monoclinic ZrCS in #12, +2% biaxial strain in the (001) plane, other dimensions held
functional: PBE
electronic DOS in a window of about ±0.2 eV centered on the Fermi energy: 0.222 states/eV per atom
strain energy per atom: 8.097 meV/atom
average in-plane stress (tensile positive): 4.649 GPa

Mg3Pb2SiCl18, two-dimensional (2D) nanosheet
functional: r2SCAN
heat of formation: -1.38 eV atom⁻¹

tetragonal lithium silver indium selenide (LiAgIn2Se4) in #82
functional: LDA
heat of formation: -0.60 eV atom⁻¹

anti-CdI2-type Ti2O
functional: PBE
basal-plane resistivity scaling figure of merit (ρ0λ): 21.70 10⁻¹⁶ Ω m²
c-axis resistivity scaling figure of merit (ρ0λ): 10.50 10⁻¹⁶ Ω m²

2H-WSe2 in #194, -3% biaxial strain in the (0001) plane
functional: GFN1-xTB (tight binding)
strain energy per atom: 22.74 meV/atom
average in-plane stress (tensile positive): -6.798 GPa

hexagonal sodium magnesium phosphide (NaMgP) in #186
functional: PBE+D3(BJ)
calculated Eg: 0.97 eV

cubic nickel chromium selenide (NiCr2Se4) in #227
functional: PET-OMat-S (machine-learned potential)
longitudinal wave velocity of the polycrystalline aggregate: 4.134 km/s
aggregate shear-wave velocity VS: 1.758 km/s
Debye temperature ΘD from the average sound velocity: 219.8 K

monoclinic Sb2Ga2N3As in #8
functional: PBE
heat of formation: 0.12 eV atom⁻¹

vanadium chromium chloride (VCrCl6), two-dimensional (2D) nanosheet, -1% uniaxial strain in its plane, at right angles to a shortest lattice vector
functional: PBEsol
work function Φ: 5.77 eV

hexagonal tantalum vanadium nitride (TaV4N5) in #187
functional: PET-OMat-S (machine-learned potential)
remark: without LO-TO splitting
highest phonon wavenumber at q = 0 (without LO–TO splitting): 660 1/cm

tetragonal ordered Ba0.5Ca0.5TiO3 in #123, +1.5% biaxial strain in the (001) plane, other dimensions held
functional: PBEsol
CBM effective mass: 0.57 m₀

GeSi3O8 in P-4, +1% uniaxial strain along [100]
functional: PBEsol
c-axis lattice parameter: 7.407 Å
mass per unit volume: 2.549 g/cm^3
average distance from each atom to its closest neighbor: 1.635 Å
minimum distance from Ge to its nearest neighbors: 1.735 Å
longest Ge bond length in the first coordination shell: 1.736 Å
average Poisson strain: 0.046 %

ZrSSe, two-dimensional (2D) nanosheet
functional: PBE
heat of formation: -1.48 eV atom⁻¹

monoclinic ordered HgS0.6Se0.4 in #8
functional: PBEsol
mean Hg-site bond distance (CN = 4): 2.589 Å

trigonal ScGe2SbTe5 in #156
functional: HSE06
calculated Eg: 0.65 eV

wurtzite BeTe, -1.5% biaxial strain in the (0001) plane
functional: PBEsol
volume per atom: 21.5 Å^3/atom

rhombohedral CeZr intermetallic in #166
functional: PBEsol
electronic DOS in a window of about ±0.2 eV centered on the Fermi energy: 2.332 states/eV per atom
average band velocity magnitude at EF: 2.745 10⁵ m/s

tetragonal vanadium niobium molybdenum oxide (VNbMo2O10) in #99
functional: PBE
a-axis lattice constant: 6.801 Å
mass per unit volume: 4.002 g/cm^3
average distance from each atom to its closest neighbor: 1.750 Å

cubic yttrium titanium nitride (YTi3N4) in #221
functional: rSCAN
calculated Eg: 0.00 eV

orthorhombic ScZrCo2In intermetallic in #65, at 2.5 GPa
functional: PBEsol
electronic DOS in a window of about ±0.2 eV centered on the Fermi energy: 0.979 states/eV per atom

monoclinic cobalt nickel silicide (CoNi3Si4) in #6
functional: optB88-vdW
calculated Eg: 0.00 eV

L10 TiAl, +1.2% biaxial strain in the (100) plane
functional: MACE-MPA-0 (machine-learned potential)
strain energy per atom: 3.595 meV/atom
average in-plane stress (tensile positive): 2.929 GPa

tetragonal zirconium cobalt hydride (ZrCo2H4) in #88
functional: PBE
volume per atom: 7.6 Å^3/atom

tetragonal InGa2PAs2 in #119
functional: PBEsol
volume per atom: 23.5 Å^3/atom

C15 ZrV2 in Fd-3m
functional: PBEsol
volume per atom: 15.9 Å^3/atom
experiment: volume = 17.09 Å³/atom (diffraction)

Mg2TiGeO6 in R3, +0.5% biaxial strain in the (0001) plane
functional: PBE
volume per atom: 10.4 Å^3/atom

monoclinic ordered Mo0.4W0.6 in #12, on the lattice of Nb2W3
functional: PBE+SOC
electronic DOS in a window of about ±0.2 eV centered on the Fermi energy: 0.512 states/eV per atom

NiO in R-3m, -2% uniaxial strain along [11-20]
functional: PBEsol
magnetic moment per atom: 0.00 μB per atom

orthorhombic FePtPdNi intermetallic in #47, +2% uniaxial strain along [001]
functional: PW91
magnetic moment per atom: 1.17 μB per atom

monoclinic magnesium cadmium zinc oxide (MgCdZnO3) in #8, +0.5% biaxial strain in the (001) plane
functional: PBEsol
volume per atom: 13.3 Å^3/atom

Pb2SnO4 in P42/mbc, +2.4% biaxial strain in the (100) plane, other dimensions held
functional: PBE
average in-plane stress (tensile positive): 2.513 GPa

AlPN2 in P3m1
functional: r2SCAN+D3(BJ)
electronic DOS in a window of about ±0.4 eV centered on the Fermi energy: 0.150 states/eV per atom